[RPBE] SnGeO₄(100) surface (Cmmm), 16.3-Å-thick slab: EA = 7.11 eV
[RPBE] matlockite-type BaFI (P4/nmm), (100) surface, 6.9 Å film: EA = 1.59 eV
[r²SCANh] ZnGeN₂ (zinc germanium nitride) (R3m), (112̄0) facet, 9.7-Å-thick slab: EA = 4.78 eV
[PBE+D3(BJ)] CdZnCl₄ (C2/m), freestanding sheet, 1-layer: EA = 3.74 eV
[PBE+D3(BJ)] GaTe (R3m), sheet, 2 layers (remark: doubtful): EA = 4.00 eV
[HSE06] PtS2 (P-3m1), sheet, 3 layers: EA = 4.76 eV
[HSE06@PBE] Ga₂Al₃Sb₅(010) surface (Cm), 4.4-Å-thick slab: EA = 3.57 eV
[r²SCAN+D3(BJ)-ATM] K₂NaAlF₆ (dipotassium sodium hexafluoroaluminate) (Fm3̄m), (110) facet, 11.5-Å-thick slab: EA = 1.45 eV
[r2SCAN] SnO₂ (tin dioxide) (I4̄2d), (110) facet, 8.3-Å-thick slab: EA = 6.48 eV [measured: SnO2 (P42/mnm): electron affinity 4.9 eV]
[HSEsol] InGaP2 (Pmn21), (100) surface, 8.0 Å film: EA = 3.54 eV
[HSE06@PBE] monoclinic ZrO2 (P21/c), (010) surface, 7.8 Å film: EA = 1.32 eV [measured: ZrO2 (phase not stated): electron affinity 2.07 eV]
[PBEsol] ScInN2 (R-3m), (11-20) surface, 6.5 Å film: EA = 3.98 eV
[r²SCAN+rVV10] Sc₄InN₅(010) surface (Immm), 9.0-Å-thick slab: EA = 2.95 eV
[PBEsol] Ta₃N₅ (tantalum(V) nitride), (001) thin film, roughly 10 angstroms thick: EA = 3.61 eV
[vdW-DF-cx] GeSiO₄(110) surface (C222₁), 15.0-Å-thick slab: EA = 3.94 eV
[HSE06@PBE] Bi₄Sb₂Te₉, freestanding sheet: EA = 4.11 eV
[LDA] In2AlN3 (Cmc21), (100) surface, 15.3 Å film: EA = 4.74 eV
[PBEsol] InGaAlAs₃(010) surface (Imm2), 6.2-Å-thick slab: EA = 4.85 eV
[PBEsol] sphalerite-type cadmium selenide(110) surface, 17.2-Å-thick slab: EA = 4.69 eV [measured: CdSe (hexagonal, P63mc): electron affinity 4.95 eV]
[PBE0@PBE] GaAl₃As₃Sb(010) surface (Cm), 10.2-Å-thick slab: EA = 3.94 eV
[HSE06@PBE] Ga₅P₂As₃(100) surface (Imm2), 3.9-Å-thick slab (remark: doubtful: the k-points may have missed a band edge, or a crossing of bands): EA = 3.38 eV
[HSE06+D3(BJ)] gamma-aluminum hydride(010) surface, 3.7-Å-thick slab: EA = 2.54 eV
[PBE] Mg2CdO3 (Immm), (010) surface, 8.9 Å film: EA = 3.06 eV
[PBEsol] monoclinic gallium oxide(100) surface, 6.0-Å-thick slab: EA = 4.82 eV [measured: electron affinity 4 eV (single crystal, (100) face, photoemission spectroscopy)]